DFT results

Within PBEsol, intermetallic Pd₂Ni₂AuIn₅ in No. 6 ((001) biaxial strain, ε = -1%) is found to have an atomic volume of 18.1 Å³/atom.

Within PET-MAD-S 1.6 (machine-learned potential), Ba₂Hf₂P₃F₃ in No. 187 is found to have an atomic volume of 23.3 Å³/atom.

Within r2SCAN, ThPt2Si2 in P4/nmm (-3% biaxial strain in the (001) plane) (remark: without LO-TO splitting) is found to have a highest-frequency Γ mode without LO–TO splitting of 379 cm⁻¹.

α-HFeO₂ was studied in r2SCAN+rVV10, where its max. atomic spin moment m_s equals 3.734 μB. Experiment gives it an ordered moment of 4.45 μB (powder, for Fe, neutron diffraction).

Al₂SbAs in No. 115 was studied in PBE, where its atomic volume equals 26.8 Å³/atom.

titanium vanadium oxide (TiVO₄) in No. 119 (uniaxial strain ε = -1.2% along [001]) was studied in MACE-MPA-0 (machine-learned potential), where its atomic volume equals 11.6 Å³/atom.

ruthenium cobalt silicide (RuCo₂Si₆) in No. 71 (P = 7.5 GPa) was studied in PBEsol, where its D(E) averaged from about 0.2 eV below to about 0.2 eV above E_F equals 0.421 states/eV per atom.

Within r2SCAN, holmium silver telluride (HoAgTe₂) in No. 141 is found to have a max. atomic spin moment m_s of 3.784 μB.

Within PET-OMat-S (machine-learned potential), FeB-type TiSi in Pnma (+3% uniaxial strain along [001]) is found to have a lowest Γ-point phonon frequency excluding acoustic modes (imaginary reported as negative) of 155.4 cm⁻¹.

Within LDA, Si₄GeSn₃ in No. 8 (ε_biax = +2.4% in the (001) plane, all other strains zero) is found to have a D(E) averaged from about 0.2 eV below to about 0.2 eV above E_F of 0.048 states/eV per atom.

intermetallic LiNi in No. 221 was studied in PBE, where its ΔH_f equals 0.16 eV per atom.

In₄SiGe₃O₁₄ in No. 166 (uniaxial strain ε = -3% along [11̄00]) was studied in LDA, where its calculated smallest direct gap equals 1.117 eV.

ferrous chloride (FeCl₂) in No. 225 was studied in PBE (remark: not the ground state; doubtful: the average over energy may be far from the value at the Fermi level itself, and can even change the other way), where its D(E) averaged from about 0.2 eV below to about 0.2 eV above E_F equals 1.767 states/eV per atom.

Within PBEsol, CsCl-type RuSi in Pm-3m is found to have a D(E) averaged from about 0.2 eV below to about 0.2 eV above E_F of 0.116 states/eV per atom.

gold lead antimonide (Au₂PbSb₂) in No. 63 was studied in PBE, where its atomic volume equals 32.1 Å³/atom.

strontium cobalt chromium oxide (SrCo₂Cr₂O₈) in No. 148 was studied in PBE+U, where its net magnetization equals 0.00 Bohr magnetons per atom.

Within HSEsol, MgGeO₂ in No. 129 is found to have a calculated band gap E_g of 2.37 eV.

Within PBEsol, a 2D form of niobium molybdenum sulfide (NbMoS₄) is found to have a work function of 6.06 eV.

barium lead hafnium oxide (BaPbHf₂O₆) in No. 123 ((001) biaxial strain, ε = -0.8%) was studied in PBEsol, where its hole effective mass (harmonic mean over directions) equals 0.537 m_e, its energy relative to the unstrained structure equals 2.469 meV atom⁻¹ and its mean in-plane normal stress in the tension-positive convention equals -3.344 GPa.

Within PBEsol, In2MgPb in P63/mmc is found to have a ΔH_f of 0.07 eV per atom.

Within GW (G₀W₀@PBE), indium monosulfide (InS) in No. 58 ((100) biaxial strain, ε = +3.6%) is found to have a calculated band gap E_g of 1.72 eV. When unstrained InS (orthorhombic, Pnnm) is measured, the band gap is 2.07 eV (4.2 K).

Within PET-OMat-S (machine-learned potential), diamond-cubic germanium in No. 227 is found to have an isotropic shear modulus μ (Hill approximation) of 41.93 GPa, a modulus of elasticity (Hill average) of 100.5 GPa, a C11 of 95.93 GPa, a C12 of 35.32 GPa, a C44 of 52.11 GPa and a polycrystalline Poisson's ratio ν (Hill average) of 0.198. Experimentally, it has a shear modulus of 54.5 GPa (isotropic aggregate from single-crystal data), a Young's modulus of 131.9 GPa (298 K), a C11 of 126 GPa (cubic, single crystal), a C12 of 48.26 GPa (diamond, single crystal, 298 K), a C44 of 67.1 GPa (diamond structure) and a Poisson's ratio of 0.207 (isotropic average of measured elastic constants).

Within Stillinger-Weber (force field), Cd2SSe in P-4m2 (+3% biaxial strain in the (110) plane) is found to have an energy relative to the unstrained structure of 14.62 meV atom⁻¹ and a mean in-plane normal stress in the tension-positive convention of 2.866 GPa.

silicon-XII was studied in modified Tersoff (force field) (remark: doubtful: it relaxed to a cell whose proportions differ from the given one's by over 8%), where its B_0 equals 103 GPa. When Si (R-3) is measured, the bulk modulus is 108 GPa (Si-XII (r8), pressure derivative fixed at 5, compression).